Calculated properties

DFT-r2SCAN run on Bi2Hf3NbP2 (P3m1, No. 156), on the lattice of Hf3ZrBi2P2 (remark: without LO-TO splitting) finished: ω_max(Γ) = 376 cm^-1
DFT-PBEsol run on bismuth niobate (Pbcn, No. 60), on the lattice of BiVO4 (remark: without LO-TO splitting) finished: ω_max(Γ) = 765 cm^-1; vs experiment: unstrained BiNbO4 (Pnna): highest zone-centre phonon 894 cm⁻¹ (powder, Raman scattering at room temperature)
AM05 run on AgIn2LiS2Se2 (C2, No. 5) finished: ΔHf = -0.66 eV/atom
DFT-r2SCAN run on As4MgSn2Zn (I-4, No. 82), +1% biaxial strain in the (100) plane finished: ΔE vs. the undeformed cell = 1.298 meV atom⁻¹, mean in-plane normal stress in the tension-positive convention = 0.775 GPa
DFT-PBEsol run on GeN4SnZn2 (I-4, No. 82), -0.5% uniaxial strain along [001] finished: calculated direct band gap = 0.758 eV
r²SCAN+D3(BJ)-ATM run on Cl4LiY (C2/m, No. 12) finished: cell volume per atom = 25.1 Å3/atom
DFT-PBEsol run on C2NbTi (Pmm2, No. 25), on the lattice of WNbC2 finished: DOS near EF (about ±0.2 eV) = 0.834 states/eV per atom, average electron speed at the Fermi level = 2.723 10⁵ m/s
rigid-ion Morse (force field) run on BaO6Sr5 (C2/m, No. 12) finished: cell volume per atom = 17.6 Å3/atom
optPBE-vdW run on BaGd2O3 (C2/m, No. 12) finished: ΔHf = -3.00 eV/atom
DFT-PBEsol run on zinc-blende aluminum phosphide, -1% uniaxial strain along [110] finished: lowest optical phonon frequency at Γ (imaginary shown as negative) = 435.9 cm^-1, direction-averaged lattice contribution to the thermal conductivity at 300 K = 87.13 W/mK, directionally averaged lattice thermal conductivity at 300 K without isotope scattering = 87.13 W/mK; vs experiment: unstrained AlP (zincblende, F-43m): thermal conductivity 0.9 W/(cm K)
PET-OMAD-S (machine-learned potential) run on ordered Ge0.25Si0.75 (R3m, No. 160), +1.6% biaxial strain in the (0001) plane finished: cell volume per atom = 21.1 Å3/atom
DFT-PBEsol run on hexagonal GeMn3, +2.4% biaxial strain in the (11-20) plane (remark: without LO-TO splitting) finished: ω_max(Γ) = 312 cm^-1
DFT-PBEsol run on Ba4Cl3H4I (I4mm, No. 107) finished: elastic constant C13 = 26.32 GPa, elastic constant C33 = 36.90 GPa, elastic constant C44 = 15.27 GPa, Voigt-Reuss-Hill Poisson ratio ν_VRH = 0.302, longitudinal sound velocity vl (polycrystalline) = 3.430 km/s, vt (polycrystal) = 1.828 km/s
N12-SX run on RbK3Na2As2 (P3m1), -3% uniaxial strain along [11-20] finished: cell volume per atom = 32.1 Å3/atom
DFT-PBEsol run on AuGa2Zr (P4/mmm, No. 123) finished: elastic constant C13 = 93.41 GPa, elastic constant C33 = 190.4 GPa, elastic constant C44 = 62.74 GPa, Voigt-Reuss-Hill Poisson ratio ν_VRH = 0.313, longitudinal sound velocity vl (polycrystalline) = 4.428 km/s, vt (polycrystal) = 2.311 km/s
DFT-PBEsol run on C2NTi3 (P-3m1, No. 164), +2.4% uniaxial strain along [1-100] finished: DOS near EF (about ±0.2 eV) = 0.239 states/eV per atom, ΔE vs. the undeformed cell = 8.336 meV atom⁻¹, uniaxial stress (tension positive) = 11.35 GPa